Computed values

## In4NP2Sb in P-4m2, no. 115
r²SCAN results
formation energy: -0.11 eV atom⁻¹

## In2B2AsSb3 in Pmm2, no. 25
PBEsol results
formation energy: 0.37 eV atom⁻¹

## ZrHfSiGeO8 in I-4m2, no. 119
PBEsol results
formation energy: -2.95 eV atom⁻¹

## Ta2NbSi6 in C222, no. 21
PBE results
formation energy: -0.50 eV atom⁻¹

## Sc2AlBiO6 in R3
PBE results
formation energy: -2.70 eV atom⁻¹

## Mo2HfN3 in Cm, no. 8
PBE results
formation energy: -0.77 eV atom⁻¹

## AlCo2Ta in P4/mmm, no. 123
PW91 results
formation energy: -0.36 eV atom⁻¹

## Ru3MoZr2Si3 in Amm2, no. 38
PET-OMat-S (machine-learned potential) results
formation energy: -0.75 eV atom⁻¹

## L10 iron platinum in P4/mmm, no. 123
PBEsol results
formation energy: -0.21 eV atom⁻¹
measured: formation enthalpy = -45.9 kJ/mol (give or take 0.02)

## Ti2CuRu in P4/mmm, no. 123
PET-OMat-S (machine-learned potential) results
formation energy: -0.40 eV atom⁻¹

## WNb in Cmme, no. 67
PBEsol results
formation energy: -0.05 eV atom⁻¹

## IrLi2S3 in C2/m, no. 12
PBE results
remark: doubtful: it relaxed to a cell whose proportions differ from the given one's by over 8%
formation energy: -0.39 eV atom⁻¹

## In2CS in R-3m
PET-MAD-S 1.6 (machine-learned potential) results
formation energy: 0.25 eV atom⁻¹

## HfNbTi2O8 in P422
PBE results
remark: doubtful: it includes the strain energy of another functional's geometry
formation energy: -3.12 eV atom⁻¹

## SnMoTe4 in P2/m, no. 10
rSCAN results
remark: doubtful: it includes the strain energy of another functional's geometry
formation energy: -0.09 eV atom⁻¹

## InGaTe2, sheet
PBE+D3 results
formation energy: -0.28 eV atom⁻¹